Simulation summary

We ran DFT (r2SCAN) on FeNiP2I2 (Pm) (at 6 GPa) and found that its computed band gap is 0.00 eV.

When SiTi (I4̄m2) is calculated with WC, the density of states within about 0.2 eV of the Fermi level is 0.410 states/eV per atom and the mean Fermi velocity is 4.010 10⁵ m/s.

Experiment gives CuIn5Se8 (P-42m) a band gap of 1.32 eV (film). We ran DFT (PBE) on CuIn₅Se₈ (P4̄2m) (+1% (001) biaxial strain) and found that its computed band gap is 0.15 eV.

In the lab, Mn2CoAl (F-43m) shows a saturation moment per atom of 0.5 μB (inverse Heusler). We ran DFT (r2SCAN) on inverse Heusler Mn₂CoAl and found that its magnetic moment is 2.00 μB per atom.

When TlGaS₂ (P6̄m2) is calculated with PBE+D3(BJ), the volume is 24.5 Å³ per atom.

We ran PBE+U on Ag₂CdV₂O₇ (P4̄2₁m) and found that its lattice constant a is 8.803 Å and its lattice constant c is 5.267 Å.

We ran DFT (PBE) on CaMnAsBi (I4/mmm) (+4.5% (001) biaxial strain) and found that its largest spin moment on one atom is 3.629 μB, its energy relative to the unstrained cell is 31.73 meV/atom and its mean in-plane stress, positive in tension is 4.305 GPa.

In experiments on BaSrTi2O6 (alloy, Pm-3m), the smallest direct gap is 3.96 eV (film, optical transmittance). When BaSrTi2O6 (P4/mmm) (+1.2% uniaxial strain along [100]) is calculated with RPBE, the computed smallest direct gap is 1.781 eV.

When SiO2 (P42/mnm) is measured, the optical gap is 8.75 eV (single crystal, 290 K, optical absorption threshold). We ran DFT (PBE) on SiO₂ (P1) and found that its computed smallest direct gap is 6.244 eV.

We ran DFT-LDA on Ta₂AlCN₂ (Pm) (remark: doubtful: it includes the strain energy of another functional's geometry) and found that its formation energy is -0.69 eV per atom.

We ran rVV10 on Ge₂Y₂Te₅ (P3̄m1) (-0.75% (0001) biaxial strain) and found that its lattice constant a is 4.332 Å, its lattice constant c is 17.66 Å, its density is 5.561 g/cm³, its mean distance to the nearest neighbour is 3.024 Å, its shortest distance from Y to its first shell of neighbours is 2.989 Å and its longest distance from Y to its first shell of neighbours is 3.244 Å.

We ran DFT (PBEsol) on ScCu₃In₂O₆ (C2/m) ((001) biaxial strain, ε_∥ = +1.6%, ε_⊥ = 0) (remark: doubtful) and found that its hole mass (harmonic mean over directions) is 2.699 m_e and its energy relative to the unstrained cell is 4.799 meV/atom.

We ran DFT (r2SCAN) on Ba₂ZrTiO₆ (P4/mmm) (-2% [001] uniaxial strain) and found that its energy relative to the unstrained cell is 5.204 meV/atom and its uniaxial stress, positive in tension is -5.933 GPa.

When 4H-Ge (+3% (101̄0) biaxial strain) is calculated with GFN1-xTB (tight binding), the computed band gap is 0.00 eV.

Measurements on AgBr (Fm-3m) find a bulk modulus of 40.6 GPa (rock salt, single crystal, from stiffness constants). We ran PET-OMAD-S (machine-learned potential) on rock-salt AgBr (Fm-3m) and found that its bulk modulus is 51 GPa.

When a 2D sheet of BP is calculated with HSE06@PBE, the ionization energy is 5.36 eV.

We ran vdW-DF on Na₃LiI₄ (P4̄3m) and found that its hole mass (harmonic mean over directions) is 1.374 m_e, its shear modulus (Hill average) is 2.82 GPa, its Young's modulus (Hill average) is 7.86 GPa, its elastic constant C11 is 14.14 GPa and its elastic constant C12 is 11.46 GPa.

When Ta₃CN₂ (C2/m) (-0.5% [100] uniaxial strain) is calculated with DFT (r2SCAN), the volume is 10.9 Å³ per atom.

When ZrHfO4 (P21) is calculated with DFT (PBEsol) (remark: doubtful), the hole mass (harmonic mean over directions) is 2.654 m_e.

We ran HSE06@PBE on Ba₂SI₂ (Ibam) (+3% [010] uniaxial strain) and found that its computed band gap is 3.58 eV.

When TaNbN₂ (P6̄) is calculated with PET-OMAD-S (machine-learned potential) (remark: without LO-TO splitting), the highest zone-center phonon is 687 cm⁻¹.

We ran vdW-DF-cx on W₂MoCrN₄ (P3̄m1) (-3% [0001] uniaxial strain) (remark: doubtful: the average over energy may be far from the value at the Fermi level itself, and can even change the other way) and found that its density of states within about 0.2 eV of the Fermi level is 0.448 states/eV per atom.

When a 2D sheet of ZrPtS₂Se₂ (using the ZrSnS₂Se₂ cell parameters) is calculated with DFT (PBEsol), the mean distance to the nearest neighbour is 2.486 Å, the height between the outermost atoms is 2.995 Å and the mean distance from the Pt site to its 6 nearest neighbours is 2.491 Å.

When Cs2TiF6 (P-3m1) (+1.5% biaxial strain in the (0001) plane) is calculated with DFT (PBEsol), the strain normal to the (0001) plane is -1.347 %.

We ran DFT (r2SCAN) on ScAl₃N₄ (Pm) (remark: doubtful) and found that its electron effective mass is 1.25 electron masses.

We ran HSE03 on a sheet of MnSb2F12 (+0.75% uniaxial strain in its plane, at right angles to a shortest lattice vector) and found that its computed band gap is 4.40 eV.

When MgZn₇O₈ (Cm) is calculated with DFT (PBEsol), the lattice constant a is 21.59 Å, the lattice constant b is 3.247 Å, the lattice constant c is 5.606 Å, the density is 5.338 g/cm³, the mean distance to the nearest neighbour is 1.971 Å and the β of the conventional cell is 105.0 °.

We ran hybrid DFT (HSE06) on Cs₂CoSe₂ (Ibam) (+1.6% (100) biaxial strain) (remark: not the ground state) and found that its magnetic moment is 0.60 μB per atom.

We ran DFT (r2SCAN) on HfWO₅ (Pmm2) and found that its longest distance from O to its first shell of neighbours is 2.119 Å.

When a 2D sheet of SnGeRhVTe₆ (biaxial in-plane strain ε = +4.8%) is calculated with CHGNet 0.3.0 (machine-learned potential), the energy relative to the unstrained cell is 17.02 meV/atom and the mean in-plane stress, positive in tension is 1.161 N/m.

When MnZnSb2O7 (C2) is calculated with DFT (r2SCAN), the largest spin moment on one atom is 4.538 μB.

When Cs₂RbVF₇ (P4/mbm) is calculated with PBE+U, the largest spin moment on one atom is 0.980 μB.